Calculated properties

YGaN<sub>2</sub> in P-4m2, on the lattice of InGaN2 by GGA-PBE => computed smallest direct gap 1.899 eV
RbAgO in I4/mmm, -1.5% biaxial strain in the (001) plane by GGA-PBEsol => computed smallest direct gap 1.589 eV
ordered In<sub>0.5</sub>Ga<sub>0.5</sub>As in R3m, on the lattice of InGaP2 by HSE => computed smallest direct gap 0.858 eV; vs experiment: unstrained In0.5Ga0.5As (alloy, F-43m): band gap 0.75 eV
ordered Si<sub>0.5</sub>Ge<sub>0.5</sub> in P-6m2, -1.5% biaxial strain in the (10-10) plane, other dimensions held by GW (G0W0@PBE) => computed smallest direct gap 0.921 eV
ordered GaP<sub>0.5</sub>As<sub>0.5</sub> in P3m1 by GGA-PBE => computed smallest direct gap 0.667 eV; vs experiment: GaP0.5As0.5 (alloy, F-43m): smallest direct gap 2.04 eV (polycrystal, 1e+17 carriers per cm³, 300 K, electroreflectance)
ordered Sc<sub>0.5</sub>Al<sub>0.5</sub>BN<sub>2</sub> in Pm, on the lattice of GaAlB2N4 by GGA-PBE => computed smallest direct gap 3.001 eV
ordered In<sub>0.25</sub>Ga<sub>0.5</sub>Al<sub>0.25</sub>As in Pm by SCAN => computed smallest direct gap 0.796 eV
zinc blende cadmium telluride in F-43m, +3.6% uniaxial strain along [001], other dimensions held by PBE+D3(BJ) => computed smallest direct gap 0.613 eV; vs experiment: unstrained CdTe (β, F-43m): band gap 1.44 eV (300 K)
Ba3B2As4 in P212121, -1% biaxial strain in the (010) plane by HSE06@PBE => computed smallest direct gap 1.964 eV
NaCl-type sodium hydride by HSE03 => computed smallest direct gap 5.573 eV
In2O3 in R-3c, on the lattice of Ti2O3 by vdW-DF-C09 => computed smallest direct gap 2.397 eV; vs experiment: unstrained In2O3 (bixbyite, Ia-3): optical gap 3.71 eV
Zn<sub>2</sub>GeSe<sub>3</sub> in P3m1 by LDA+SOC => computed smallest direct gap 1.019 eV
cubic strontium titanate, -1% biaxial strain in the (001) plane by GW (G0W0@LDA) => computed smallest direct gap 3.846 eV; vs experiment: unstrained SrTiO3 (Pm-3m): smallest direct gap 3.74 eV (photoelectrolysis quantum efficiency)
Pb<sub>2</sub>MgS<sub>2</sub>Se in P-3m1, +2% biaxial strain in the (0001) plane by GW (G0W0@LDA) => computed smallest direct gap 1.224 eV
HgIn<sub>2</sub>As<sub>2</sub>Br<sub>2</sub> in C2, +1.12% shear strain between [001] and [010] by PW91 => computed smallest direct gap 1.105 eV
ordered Si<sub>0.125</sub>Ge<sub>0.875</sub> in Pmm2 by mBJ => computed smallest direct gap 0.473 eV
wurtzite ZnS in P63mc, -3% uniaxial strain along [1-100] by HSE06@PBE => computed smallest direct gap 3.134 eV; vs experiment: unstrained ZnS (2H, P63mc): band gap 3.91 eV (2 K, gap at Gamma)
Pb<sub>3</sub>SeTe<sub>2</sub> in P-3m1 by MS2 => computed smallest direct gap 0.715 eV
YScGaN3 in P3m1 by HSE03 => computed smallest direct gap 2.718 eV
InHfN2F in P-6m2 by HSE06@PBE => computed smallest direct gap 1.512 eV
c-zirconia, at 7.5 GPa by HSE06@PBE => computed smallest direct gap 5.723 eV; vs experiment: ZrO2 (monoclinic, P21/c) at ambient pressure: smallest direct gap 5.3 eV (electron energy loss spectroscopy)
ordered Ge<sub>0.4</sub>Si<sub>0.6</sub> in C2/m by HSE06@PBE => computed smallest direct gap 1.415 eV
Ba<sub>2</sub>F<sub>2</sub>ClI in P4mm, +1% uniaxial strain along [110] by HSE06@PBE => computed smallest direct gap 5.522 eV
tantalum pentoxide in Pmmn by HSE06@PBE => computed smallest direct gap 4.694 eV; vs experiment: Ta2O5 (Amm2): band gap 4.0 eV (powder, diffuse reflectance)